DFT results

Hf2ZrGe2 [P4/mbm], (211) surface / r²SCAN / γ_surf 1.82 J/m2
TiTa2Nb2 [C2/m] / r²SCAN / ⟨ε2^inter⟩ (λ = 800–2500 nm) 46.6 / average C_abs/V of a small sphere in water (λ = 700–1350 nm) 3.6 μm² per μm³ / average C_abs/V of a small sphere in water (λ = 400–700 nm) 16.2 μm² per μm³
Ga2Hf5N3 [R-3m, rhombohedral] / r²SCAN / volume 14.6 Å3/atom
Lu2PbSe4 [Pnma, orthorhombic] / r²SCAN / density ρ 7.74 g/cm^3 / formation energy ΔEcp relative to the most competing phases 11 meV per atom / atomisation energy per atom 4.76 eV/atom [experiment: density = 7.8206 g/cm³ (orthorhombic, calculated from X-ray cell)]
Fe7Ni2 (11-20) [P-3m1, trigonal] / r²SCAN / γ_surf 2.38 J/m2
antifluorite K2O / Boltzmann equation in r2SCAN / ratio of κL in the most conductive direction to that in the least conductive at 300 K (Boltzmann transport, r²SCAN) 1.00 / lattice thermal conductivity along the least conductive direction at 300 K (BTE, r2SCAN) 3.88 W m⁻¹ K⁻¹ / mean fractional phonon linewidth ⟨Γ/ω⟩ at T = 300 K from r²SCAN 7.4 % / mean κ_lat at T = 300 K obtained by solving the phonon Boltzmann equation with r2SCAN force constants 3.88 W m⁻¹ K⁻¹
AsInRh2 [P21, monoclinic] / r2SCAN+rVV10, with independent particles / extinction coefficient k of the film at 193 nm 2.35 / n_film(193 nm) 1.87
Ti2SnO6 [P-421m] / r2SCANh / net spin moment 0.00 μB/atom
NiO4Sb2 [P42/mbc, tetragonal] / r²SCAN / elastic shear modulus 22 GPa / E 58 GPa
TiNb2O6 [P42nm] / r²SCAN / formation energy from the elements -2.94 eV/atom
Hf3N4Y [R-3m, rhombohedral] / r²SCAN / net spin moment 0.00 μB/atom
CsO4Re [I41/a, tetragonal] / r²SCAN / elastic shear modulus 7 GPa / E 18 GPa
CdHgO2 (100) [C2/m, monoclinic] / r2SCAN+rVV10 / γ_surf 0.75 J/m2
CCaFO3Rb [P-62m, hexagonal] / HSE06 / calculated band-gap energy 6.20 eV
LiMnO4V [Cmcm, orthorhombic] / r2SCAN+U / formation energy from the elements -2.38 eV/atom
AgHgS [C2/m, monoclinic] / HSE06 / net spin moment 0.00 μB/atom
Al4CO4 [Cmc21, orthorhombic] / Boltzmann equation in r2SCAN / ratio of coherence conductivity κc to total lattice thermal conductivity κL at 300 K (BTE with the r2SCAN functional) 0.55 % / ratio of κL in the most conductive direction to that in the least conductive at 300 K (Boltzmann transport, r²SCAN) 1.61 / lattice thermal conductivity along the least conductive direction at 300 K (BTE, r2SCAN) 37.10 W m⁻¹ K⁻¹ / mean fractional phonon linewidth ⟨Γ/ω⟩ at T = 300 K from r²SCAN 0.4 % / directionally averaged lattice contribution to the thermal conductivity at 300 K (DFT, r2SCAN) 47.73 W m⁻¹ K⁻¹
GeMoO4 (310) [I41md, tetragonal] / r²SCAN / γ_surf 1.05 J/m2
bcc Nb / r²SCAN / hyperbolic window width ΔE 0.00 eV / CIE 1976 a,b chroma 4 / CIE 1976 lightness (L*) 78.4 / a* (+ red, − green) 2 / CIELAB b* -3 / minimum plasma frequency over polarization directions 9.25 eV
MnTa2 [I4/mmm, tetragonal] / r²SCAN / volume 15.5 Å3/atom
AlSe3Y [P21/c, monoclinic] / r²SCAN / bulk modulus B0 44 GPa
CdN2Si [Pna21, orthorhombic], temperature: 900 / r²SCAN / LTC in the direction of easiest heat flow at 900 K from the phonon Boltzmann equation at the r2SCAN level 7.51 W m⁻¹ K⁻¹ / κL (avg., isotopically pure, 900 K, r2SCAN-BTE) 7.13 W m⁻¹ K⁻¹ / r2SCAN BTE 4ph share of heat-carrying phonon scattering at T = 900 K 13.2 % / Λ50 at 900 K (phonon BTE, r2SCAN) 95.8 nm / lattice thermal conductivity along the a axis at 900 K from the Boltzmann transport equation with r2SCAN 6.43 W m⁻¹ K⁻¹ / b-axis κl at T = 900 K obtained by solving the BTE with the r²SCAN functional 7.24 W m⁻¹ K⁻¹
Ni2Y3Zn9 [Immm, orthorhombic] / r2SCAN+rVV10 / bulk modulus B0 96 GPa
HfO8S2 [Pnma, orthorhombic] / G0W0 with spin-orbit coupling / calculated band-gap energy 7.51 eV
Mo2O3 [R-3c, rhombohedral] / Boltzmann equation in r2SCAN / ratio of coherence conductivity κc to total lattice thermal conductivity κL at 300 K (BTE with the r2SCAN functional) 0.00 % / mean relative phonon linewidth at 300 K (BTE, r2SCAN) 0.50 %
CV2 [P-3m1, trigonal] / PBEsol / electron-phonon resistivity at 300 K 29.5 μΩ-cm
Ca4As2O9 [P-3c1] / HSE06 / lattice thermal conductivity along the a axis at 300 K from the Boltzmann transport equation with HSE06 2.41 W m⁻¹ K⁻¹ / b-axis lattice thermal conductivity at 300 K (HSE06, phonon BTE) 2.41 W m⁻¹ K⁻¹ / HSE06 lattice thermal conductivity κ_lat in the c direction at 300 K from the phonon Boltzmann equation 2.69 W m⁻¹ K⁻¹ / mean free path above which phonons carry half of the heat at 300 K (Boltzmann transport, HSE06) 15.6 nm / average lattice thermal conductivity without isotope scattering at 300 K from the Boltzmann transport equation using HSE06 2.53 W m⁻¹ K⁻¹ / proportion of heat-carrying phonon scattering due to 4-phonon interactions at 300 K (Peierls-Boltzmann equation, HSE06 hybrid functional) 9.1 %
Ga2Ge4O12 [P-1, triclinic], temperature: 300, grain: 20 / Boltzmann equation in PET-OMAD, on a structure that the potential relaxed and DFT didn't / MFP below which phonons contribute 50% of κ_lat at 300 K (ML potential, BTE) 17.2 nm / average lattice thermal conductivity at 300 K for a grain size of 20 nm (BTE, machine-learning potential) 2.08 W m⁻¹ K⁻¹
LiNiO4Ti [Imma, orthorhombic] / r2SCAN+U / net spin moment 0.14 μB/atom
corundum-type Mg4O9Ta2 / r²SCAN / volume 10.7 Å3/atom [experiment: volume = 10.82 Å³/atom (diffraction)]
Bi2MoO6 [Pca21, orthorhombic] / r2SCANh (remark: without LO-TO splitting) / highest optical phonon frequency at Γ 973 cm^-1 [experiment: highest zone-centre phonon = 853 cm⁻¹ (gamma, powder, Raman)]
Co8MnY3 [R-3m, rhombohedral] / r²SCAN / volume 14.9 Å3/atom